DFT results

Bi2O2Se [I4/mmm], +2.25% shear strain between [001] and [100] by DFT (LDA) (remark: doubtful) → hole conductivity effective mass (directional harmonic mean) 0.467 mₑ; vs expt.: unstrained Bi2O2Se (I4/mmm): hole mass 2.41 m_e (single crystal, longitudinal, ARPES)
ordered BeZnS<sub>0.5</sub>Te<sub>1.5</sub> [R3m, rhombohedral] by GAM → hole conductivity effective mass (directional harmonic mean) 0.319 mₑ, G<sub>H</sub> 30.28 GPa, VRH Young's modulus 74.63 GPa, stiffness matrix element C11 88.56 GPa, stiffness matrix element C12 25.61 GPa
TlY<sub>2</sub>CsTe<sub>4</sub> [P-6m2, hexagonal], under biaxial strain of -1.2% in the (0001) plane by DFT-r2SCAN → hole conductivity effective mass (directional harmonic mean) 0.595 mₑ, energy relative to the unstrained structure 2.068 meV per atom, mean in-plane stress σ<sub>∥</sub> (positive = tensile) -0.725 GPa
Si<sub>2</sub>CN<sub>4</sub> [Aea2, orthorhombic], under biaxial strain of -4.5% in the (010) plane by WC (remark: doubtful) → hole conductivity effective mass (directional harmonic mean) 1.984 mₑ